First-principles data

Crystal & Space group & System & experiment & Method & Remark & Calculated electronic band gap [eV] \\
\hline
Ag2TeBr4I2 & I4/m, No. 87 & keeping the K2TeBr4I2 lattice & - & hybrid DFT (HSE06) & - & 2.10 \\
TiIrZnAl & F-43m, No. 216 & - & - & hybrid DFT (HSE06) & - & 0.71 \\
ZrTiO4 & C2 & +1.5% biaxial strain in the (001) plane & unstrained ZrTiO4 (alloy, Pbcn): band gap 3.65 eV (diffuse reflectance at room temperature) & SCAN & - & 3.11 \\
Pb2GeSSe2 & I4mm, No. 107 & - & - & hybrid DFT (HSE06) & - & 1.26 \\
TaTiGe2Si2 & C2 & on the lattice of ZrTiGe2Si2 & - & OFR2 & - & 0.00 \\
Ag & Fm-3m & - & band gap 0 eV (a metal, no gap) & LAK & - & 0.00 \\
Ge4Sn2S4TeSe & Cm & - & - & DFT (r2SCAN) & doubtful: it relaxed to a cell whose proportions differ from the given one's by over 8% & 0.22 \\
Fe2AlSi & P4/mmm & -3.6% biaxial strain in the (100) plane, other dimensions held & - & MS-B86bl & - & 0.00 \\
BaSr4Ca & P4/mmm & - & - & hybrid DFT (HSE06) & - & 0.00 \\
MgZn2O3 & I4/mmm, No. 139 & - & MgZn2O3 (alloy, P63mc): band gap 3.99 eV (film, optical transmission) & DD-RSH-CAM & - & 4.73 \\
HfS & P63/mmc, No. 194 & - & - & hybrid DFT (HSE06) & - & 0.00 \\
KSnSe2S & P-1 & - & - & DD-r²SCANH & - & 2.51 \\
ordered Ba0.8Sr0.2O & I4/m, No. 87 & +1.12% shear, axes [110] and [001] & - & hybrid DFT (HSE06) & - & 3.49 \\
Sb4SSeTe4 & Pm & - & - & r²SCAN+D3(BJ) & - & 0.55 \\
Al3SnCu2 & Fmm2 & - & - & DFT (r2SCAN) & - & 0.00 \\
Ca3AlGa2Si2NbO14 & C2, No. 5 & under uniaxial strain of +1% in the [100] direction & - & hybrid DFT (HSE06) & - & 5.43 \\